At the TPSSh level, BaNiO2 (space group Cmcm) (+2.4% shear strain between [001] and [010]) shows a calculated energy band gap of 1.8 eV.
At the GW (G0W0 from HSE06) level, delafossite AgAlO2 (space group R-3m) (+1.5% biaxial strain in the (10-10) plane, other dimensions held) shows a calculated energy band gap of 3.1 eV. Experimentally, unstrained AgAlO2 (3-layer polytype, R-3m) has a band gap of 3.2 eV (powder, diffuse reflectance).
At the DD-RSH-CAM level, InGa2AlSb4 (space group P-42m) shows a calculated energy band gap of 0.7 eV.
At the HSE06 level, ZrWS2Te2 (space group P3m1) shows a calculated energy band gap of 0.0 eV.
According to revPBE0, rhombohedral Pb5S4Se (space group R3m, no. 160) (keeping the Hg5S4Se lattice) has a calculated energy band gap of 1.2 eV.
At the WC level, SnSi3 (space group R3m) shows a calculated energy band gap of 0.1 eV.
At the LDA level, tetragonal Ti3O4 (space group I4/mmm, no. 139) shows a calculated energy band gap of 0.0 eV.
At the HSE06 level, trigonal Hf2N2Se (space group P-3m1, no. 164) shows a calculated energy band gap of 1.4 eV.